orthorhombic HfSiO$_4$ (Cmmm, No. 65), +1.2% biaxial strain in the (001) plane | PET-MAD-S 1.6 (machine-learned potential) (remark: without LO-TO splitting) | top zone-centre optical mode: 851 cm⁻¹ [experiment: unstrained HfSiO4 (I41/amd): highest zone-centre phonon 1022 cm⁻¹ (powder, Raman spectroscopy)]
rhombohedral ScGa$_2$AlO$_6$ (R3, No. 146) | SevenNet-0 (machine-learned potential) (remark: without LO-TO splitting) | top zone-centre optical mode: 653 cm⁻¹
cubic KRbAu$_2$ (Fm-3m, No. 225), -2.4% biaxial strain in the (001) plane, other dimensions held | MACE-MPA-0 (machine-learned potential) (remark: without LO-TO splitting) | top zone-centre optical mode: 104 cm⁻¹
tetragonal Ga$_2$PSb (P-4m2, No. 115) | PET-OMAD-S (machine-learned potential) (remark: without LO-TO splitting) | top zone-centre optical mode: 320 cm⁻¹